Calculated properties

MgGd4Rh (F-43m) by PBE+U => heat of formation -0.34 eV atom⁻¹
Na2Sb2TeSe3 (Pm), (001) in-plane biaxial strain of -3% by GW (G₀W₀@PBE) => calculated E_gap 1.31 eV
SiC7 (P-43m) by DFT (PBE) => mass density 3.368 g/cm3, avg. NN distance r_NN 1.634 Å, cell parameter a 3.810 Å, avg. NN distance at the C site (4 neighbors) 1.636 Å
MnTe (Fm-3m) by DFT (PBEsol) => Debye temperature from elastic constants 256.3 K [experiment: MnTe (hexagonal, P63/mmc): Debye temperature = 160 K]
Ga3AlB2N6 (Cm) by r2SCAN+D3(BJ) => cell parameter a 14.38 Å, b-axis length 2.881 Å, lattice constant c 10.05 Å, mass density 3.734 g/cm3, avg. NN distance r_NN 1.648 Å, β (conventional cell) 133.1 °
YPb3 (Pm-3m) by MACE-MPA-0 (machine-learned potential) => bulk modulus B 48 GPa
B20 OsSi, (111) in-plane biaxial strain of -1% by DFT (PBEsol) => energy difference ΔE with respect to the unstrained lattice 4.426 meV atom⁻¹, avg. in-plane stress (+ = tension) -5.149 GPa
CuPt-ordered GaP0.5As0.5 by GFN1-xTB (tight binding) => volume per atom 23.2 Å³ per atom
MnBi2Te4, atomically thin sheet, +0.8% in-plane biaxial strain by DFT (PBEsol) => avg. NN distance r_NN 2.959 Å, thickness t measured between outermost atomic centres 10.67 Å, shortest Te nearest-neighbour distance 2.882 Å, maximum first-shell Te–neighbour separation r_max 3.017 Å
InP (P4/nmm) by r2SCAN+rVV10 (remark: doubtful) => D(E_F) 0.227 states/eV per atom, mean carrier speed at the Fermi energy 3.588 10⁵ m/s
ordered Ga0.6Al0.4P (Cm), [100] axis strained uniaxially by -3% by DFT-LDA => calculated E_gap 1.11 eV
PdNiSi2 (P4mm), under an applied pressure of 1.5 GPa by PET-MAD-S 1.6 (machine-learned potential) => volume per atom 12.7 Å³ per atom
NaLiFe2P2 (P4mm), (001) in-plane biaxial strain of +0.5% by revPBE => mean density of states in a window of roughly ±0.2 eV centred on E_F 0.442 states/eV per atom
WSiO4 (I-4m2) by DFT (PBEsol) => lowest zone-center optical phonon frequency (negative if imaginary) 209.7 cm^-1
Ca2InMnO5 (Ima2) by PBE+U => largest atomic spin magnetic moment 3.900 μ_B
SnGe7 (Amm2), +1% uniaxial strain along [100] by GFN1-xTB (tight binding) => volume per atom 25.3 Å³ per atom
BaCaHf2O6 (Fm-3m), in the unit cell of BaCaTi2O6 by DFT (PBEsol) => electron effective mass m* 0.43 m0
Pb2TiNbO6 (P4/mmm), under an applied pressure of 20 GPa by DFT (PBEsol) => mean density of states in a window of roughly ±0.2 eV centred on E_F 0.234 states/eV per atom
TiNiSi2 (P4/mmm), (001) in-plane biaxial strain of +2% by DFT (PBE) => mean density of states in a window of roughly ±0.2 eV centred on E_F 0.475 states/eV per atom, mean carrier speed at the Fermi energy 4.256 10⁵ m/s, energy difference ΔE with respect to the unstrained lattice 8.052 meV atom⁻¹, avg. in-plane stress (+ = tension) 4.920 GPa
MgCd3S2Se2 (Amm2) by r2SCAN meta-GGA => hole eff. mass (directional harmonic avg.) 0.371 m0
ordered WSe1.5Te0.5 (P3m1) by DFT-LDA => volume per atom 20.6 Å³ per atom
Ba3BPO3 (P63/mmc), under biaxial strain of +2% in the (0001) plane, other dimensions fixed by DFT (PBEsol) => avg. NN distance r_NN 2.144 Å, shortest Ba nearest-neighbour distance 2.711 Å, maximum first-shell Ba–neighbour separation r_max 2.797 Å
ScGe2InTe5 (P3m1), under an applied pressure of 1 GPa by DFT (PBE) => mean density of states in a window of roughly ±0.2 eV centred on E_F 0.417 states/eV per atom
Zr2O3S (Pmm2), (001) in-plane biaxial strain of +2% by DFT (PBE) => electron effective mass m* 0.70 m0
Ag4Fe2O5 (Fddd) by PBE+U => volume per atom 13.8 Å³ per atom
CdHgZn2S4 (P3m1) by r2SCAN meta-GGA => calculated E_gap 1.12 eV
GeS (P63mc) by DFT (PBE) => volume per atom 25.7 Å³ per atom [experiment: GeS (Pnma): volume = 20.48 Å³/atom (diffraction)]
ordered Rb0.6Na0.4Br (I4/mmm), (001) in-plane biaxial strain of +4.5% by PET-MAD-S 1.6+D3(BJ) (machine-learned potential) => volume per atom 37.8 Å³ per atom
BiSbTe3 (P3m1), under an applied pressure of 1 GPa by HSE06@PBE => calculated minimum direct band gap 0.421 eV
BaPdF4 (I4/mcm), (110) in-plane biaxial strain of -2.25% by PET-OMat-S (machine-learned potential) => energy difference ΔE with respect to the unstrained lattice 4.810 meV atom⁻¹, avg. in-plane stress (+ = tension) -1.964 GPa
Cd4SeSTe2 (Pm), under biaxial strain of +2.4% in the (001) plane, other dimensions fixed by DFT (PBEsol) => energy difference ΔE with respect to the unstrained lattice 9.762 meV atom⁻¹, avg. in-plane stress (+ = tension) 2.252 GPa
AuCu2 (Fm-3m) by DFT (PBEsol) => mass density 10.99 g/cm3, avg. NN distance r_NN 2.514 Å, cell parameter a 5.807 Å, avg. NN distance at the Cu site (4 neighbors) 2.514 Å